First-principles data

Calculations on hexagonal Ti5Ge3 (P6_3/mcm, no. 193) (biaxially strained by +1% in the (0001) plane) with PBEsol yield an atomic volume of 15.9 Å^3/atom. In the lab, unstrained Ti5Ge3 (P63/mcm) shows a volume of 16.06 Å³/atom (diffraction).
With PET-OMat-S (machine-learned potential), we obtain for ferroelectric lithium tantalate (-1.6% uniaxial deformation along [0001]) an atomic volume of 10.8 Å^3/atom. Experiment gives unstrained LiTaO3 (R3c) a volume of 10.57 Å³/atom (293 K, diffraction).
With PBE+D3(BJ), we obtain for cubic KNaO (F-43m, no. 216) an atomic volume of 18.1 Å^3/atom.
Calculations on trigonal Ti2VCN2 (P-3m1, no. 164) (+1.6% uniaxial deformation along [0001]) with PBE (remark: doubtful) yield an atomic volume of 9.6 Å^3/atom.
With TPSS, we obtain for diamond cubic Si (Fd-3m) an atomic volume of 20.2 Å^3/atom. Experiment gives Si (Fd-3m) a volume of 20.02 Å³/atom (298 K, diffraction).
With PET-OMat-S (machine-learned potential), we obtain for HfRhGe (P-62m) (-2% biaxial strain in the (0001) plane) an atomic volume of 16.3 Å^3/atom.
With PBE, we obtain for orthorhombic GeSi7 (Cmm2, no. 35) an atomic volume of 22.1 Å^3/atom.
With MACE-MPA-0 (machine-learned potential), we obtain for cubic rubidium bromide (Pm-3m, no. 221) an atomic volume of 36.7 Å^3/atom. In experiments on RbBr (Fm-3m), the volume is 40.65 Å³/atom (diffraction).
Calculations on monoclinic Cd2SSe (Cm, no. 8) with LDA yield an atomic volume of 25.9 Å^3/atom.
With MACE-MPA-0 (machine-learned potential), we obtain for HfTa2NbO8 (Imm2) (-0.8% biaxial strain in the (100) plane) an atomic volume of 12.2 Å^3/atom.
With PET-OMat-S (machine-learned potential), we obtain for tetragonal SrNi2As2 (P4/nmm, no. 129) an atomic volume of 17.5 Å^3/atom.
Calculations on Ge2InGaTe5 (P3m1) with rVV10 yield an atomic volume of 29.7 Å^3/atom.
With r2SCAN+rVV10, we obtain for Ga8Te2Se3S3 (P3m1) an atomic volume of 24.8 Å^3/atom.
Calculations on Ni4AgCuSn2 (R-3m) (+1.5% biaxial strain in the (10-10) plane) with MACE-MPA-0 (machine-learned potential) yield an atomic volume of 14.2 Å^3/atom.
Calculations on trigonal InGaAs2 (P3m1, no. 156) with PBE yield an atomic volume of 26.7 Å^3/atom.
Calculations on tetragonal aluminium tantalate (I4_1md, no. 109) with MACE-MPA-0 (machine-learned potential) yield an atomic volume of 10.6 Å^3/atom. In experiments on AlTaO4 (C2/m), the volume is 11.73 Å³/atom (diffraction).